First-principles data

| formula | space group | case | observed | method | result |
|---|---|---|---|---|---|
| t-ZrO2 | - | (001) plane strained biaxially by +2.4% | unstrained ZrO2 (tetragonal, P42/nmc): a = 5.11 Å (face-centred fluorite-type cell), density = 6.1 g/cm³ (high-temperature form) | GGA-PBEsol | lattice constant a 3.673 Å; lattice constant c 5.130 Å; density 5.913 g/cm³; mean distance to the nearest neighbour 2.099 Å; shortest distance from Zr to its first shell of neighbours 2.099 Å; longest distance from Zr to its first shell of neighbours 2.099 Å |
| Ba2TiNbS6 | P-3m1 | - | - | GGA-PBEsol | lattice constant a 6.742 Å; lattice constant c 5.686 Å; density 4.510 g/cm³; mean distance to the nearest neighbour 2.621 Å |
| lutetium chromium cobalt boride (LuCr2Co2B) | Cmm2 | - | - | GGA-PBE | lattice constant a 4.994 Å; lattice constant b 8.821 Å; lattice constant c 6.773 Å |
| ordered Hf0.5Zr0.5N | C2/m | - | - | r²SCAN | lattice constant a 12.19 Å; lattice constant b 3.161 Å; lattice constant c 5.477 Å; density 10.48 g/cm³; mean distance to the nearest neighbour 2.263 Å; β of the conventional cell 116.7 ° |
| PbSiCl6 | C2 | -1.2% [100] uniaxial strain | - | PBE+D3(BJ) | lattice constant a 6.604 Å; lattice constant b 12.07 Å; lattice constant c 6.085 Å; density 3.331 g/cm³; mean distance to the nearest neighbour 2.312 Å; shortest distance from Cl to its first shell of neighbours 2.211 Å |
| Na12Au2CuAgO8 | Amm2 | (001) plane strained biaxially by -2% | - | GGA-PBE | lattice constant a 4.534 Å; lattice constant b 13.44 Å; lattice constant c 13.98 Å; density 3.778 g/cm³; mean distance to the nearest neighbour 2.124 Å; shortest distance from O to its first shell of neighbours 1.806 Å |
| Fe-Pt-Pd-Ni compound Fe2Pt2PdNi | Cm | - | - | LDA | lattice constant a 8.147 Å; lattice constant b 3.762 Å; lattice constant c 5.213 Å; density 14.45 g/cm³; mean distance to the nearest neighbour 2.585 Å; β of the conventional cell 106.3 ° |
| bcc Tl | - | - | a = 3.882 Å (β, bcc, phase stable above 230 C), density = 11.75 g/cm³ (β, bcc, high-temperature phase, actual measurement temperature unclear) | GGA-PBE | lattice constant a 3.974 Å; density 10.81 g/cm³; mean distance to the nearest neighbour 3.442 Å |
| In2GeSiO7 | Cm | -1% [100] uniaxial strain | - | GGA-PBEsol | lattice constant a 6.534 Å; lattice constant b 8.802 Å; lattice constant c 4.859 Å; density 5.370 g/cm³; mean distance to the nearest neighbour 1.764 Å; shortest distance from In to its first shell of neighbours 2.091 Å |
| cobalt nickel silicide (Co3Ni2Si10) | I4/mmm | (110) plane strained biaxially by -2.4% | - | GGA-PBE | lattice constant a 3.813 Å; lattice constant c 26.26 Å; density 5.008 g/cm³; mean distance to the nearest neighbour 2.304 Å; shortest distance from Co to its first shell of neighbours 2.290 Å; longest distance from Co to its first shell of neighbours 2.324 Å |
| Li16Sb2N8O | R-3 | external pressure of 6 GPa | - | GGA-PBE | lattice constant a 5.884 Å; lattice constant c 24.98 Å; density 3.210 g/cm³; mean distance to the nearest neighbour 1.976 Å; shortest distance from Sb to its first shell of neighbours 2.010 Å; longest distance from Sb to its first shell of neighbours 2.012 Å |
| molybdenum gallium selenide (Mo4GaSe8) | F-43m | - | a = 10.202 Å (300 K, diffraction) | GGA-PBEsol | lattice constant a 10.12 Å; density 6.957 g/cm³; mean distance to the nearest neighbour 2.438 Å |
| ZrTiN2 | R-3m | -0.8% biaxial strain in the (0001) plane | - | GGA-PBEsol | lattice constant a 3.081 Å; lattice constant c 15.26 Å; density 6.635 g/cm³; mean distance to the nearest neighbour 2.161 Å; shortest distance from Zr to its first shell of neighbours 2.243 Å; longest distance from Zr to its first shell of neighbours 2.243 Å |
| Ce-Ni-Sn compound CeNiSn | P6_3/mmc | external pressure of 0.5 GPa | - | r²SCAN | lattice constant a 4.446 Å; lattice constant c 7.663 Å; density 8.040 g/cm³; mean distance to the nearest neighbour 2.779 Å; shortest distance from Sn to its first shell of neighbours 2.567 Å; longest distance from Sn to its first shell of neighbours 2.567 Å |
| Na-Eu-Pb compound Na10EuPb12 | I-43m | - | - | PBE+U | lattice constant a 11.59 Å |
| Co2Au | P63/mmc | at 6 GPa | - | r²SCAN | lattice constant a 4.225 Å; lattice constant c 5.124 Å; density 13.20 g/cm³; mean distance to the nearest neighbour 2.480 Å; mean distance from the Au site to its 11 nearest neighbours 2.634 Å |
| gallium scandium aluminum nitride (GaSc4Al2N7) | I4mm | (110) plane strained biaxially by +1.5% | - | GGA-PBE | lattice constant a 3.137 Å; lattice constant c 30.63 Å; density 4.425 g/cm³; mean distance to the nearest neighbour 2.099 Å; shortest distance from N to its first shell of neighbours 1.986 Å; longest distance from N to its first shell of neighbours 2.413 Å |
| Hg3Zn3SeTe5 | P3m1 | +1.5% biaxial strain in the (0001) plane | - | r²SCAN | lattice constant a 4.487 Å; lattice constant c 21.75 Å; density 6.634 g/cm³; mean distance to the nearest neighbour 2.690 Å; shortest distance from Hg to its first shell of neighbours 2.674 Å; longest distance from Hg to its first shell of neighbours 2.822 Å |
| HfTiAg | I4mm | - | - | GGA-PBEsol | lattice constant a 3.070 Å; lattice constant c 11.58 Å; density 10.17 g/cm³; mean distance to the nearest neighbour 2.846 Å; shortest distance from Ag to its first shell of neighbours 2.822 Å; longest distance from Ag to its first shell of neighbours 3.070 Å |
| Zn6B2C3O3 | Pmm2 | external pressure of 3 GPa | - | GGA-PBE | lattice constant a 3.020 Å; lattice constant b 6.444 Å; lattice constant c 8.244 Å; density 5.154 g/cm³; mean distance to the nearest neighbour 1.755 Å; shortest distance from C to its first shell of neighbours 1.416 Å |
| Li2H2SbCl | Pm | - | - | GGA-PBE | lattice constant a 4.758 Å; lattice constant b 4.029 Å; lattice constant c 5.969 Å; density 2.513 g/cm³; mean distance to the nearest neighbour 2.040 Å; β of the conventional cell 91.31 ° |
| tetragonal BaTiO3 | P4mm | +0.5% [001] uniaxial strain | unstrained BaTiO3 (perovskite, P4mm): density = 6.02 g/cm³; unstrained BaTiO3 (tetragonal perovskite (E2_1), P4mm): a = 4, c = 4.03 Å | GGA-PBE | lattice constant a 3.987 Å; lattice constant c 4.202 Å; density 5.797 g/cm³; mean distance to the nearest neighbour 2.090 Å; shortest distance from O to its first shell of neighbours 1.820 Å; longest distance from O to its first shell of neighbours 2.004 Å |
| FeCoSb2O8 | Imm2 | - | - | PBE+U | lattice constant a 6.583 Å; lattice constant b 6.605 Å; lattice constant c 6.239 Å |
| lithium manganese nickel oxide (LiMn3Ni4O12) | Im-3 | - | - | PBE+U | lattice constant a 7.333 Å |
| K3Ca2SbO6 | Fddd | - | - | GGA-PBEsol | lattice constant a 7.193 Å; lattice constant b 9.823 Å; lattice constant c 20.09 Å; density 3.886 g/cm³; mean distance to the nearest neighbour 2.244 Å; shortest distance from Ca to its first shell of neighbours 2.367 Å |
| Mo2SSeTe2 | P3m1 | -0.75% biaxial strain in the (0001) plane | - | PBE+D3(BJ) | lattice constant a 3.317 Å; lattice constant c 13.05 Å; density 7.453 g/cm³; mean distance to the nearest neighbour 2.577 Å; shortest distance from Se to its first shell of neighbours 2.544 Å; longest distance from Se to its first shell of neighbours 2.544 Å |
| Sc3InN4 | P-43m | -1% biaxial strain in the (111) plane | - | GGA-PBE | lattice constant a 4.911 Å; density 4.287 g/cm³; mean distance to the nearest neighbour 2.113 Å; shortest distance from N to its first shell of neighbours 2.102 Å; longest distance from N to its first shell of neighbours 2.195 Å; strain normal to the (111) plane 0.808 % |
| In2AlAsSb2 | Imm2 | - | - | GGA-PBEsol | lattice constant a 4.403 Å; lattice constant b 4.434 Å; lattice constant c 18.71 Å; density 5.228 g/cm³; mean distance to the nearest neighbour 2.665 Å |
| MgZn5O6 | P3m1 | -2% biaxial strain in the (0001) plane | - | GGA-PBEsol | lattice constant a 3.182 Å; lattice constant c 15.91 Å; density 5.325 g/cm³; mean distance to the nearest neighbour 1.960 Å; shortest distance from Mg to its first shell of neighbours 1.944 Å; longest distance from Mg to its first shell of neighbours 1.970 Å |
| scandium indium nitride (Sc2InN3) | Immm | external pressure of 6 GPa | - | GGA-PBE | lattice constant a 3.221 Å; lattice constant b 4.542 Å; lattice constant c 9.587 Å; density 5.843 g/cm³; mean distance to the nearest neighbour 2.227 Å; shortest distance from Sc to its first shell of neighbours 2.205 Å |
| ordered Hf0.6Zr0.4N | R-3m | - | - | GGA-PBEsol | lattice constant a 3.192 Å; lattice constant c 39.18 Å; density 11.36 g/cm³; mean distance to the nearest neighbour 2.241 Å; shortest distance from Zr to its first shell of neighbours 2.289 Å; longest distance from Zr to its first shell of neighbours 2.296 Å |
| NaFe2Ge3O9 | P-1 | - | - | PBE+U | lattice constant a 6.968 Å; lattice constant b 7.720 Å; lattice constant c 7.737 Å |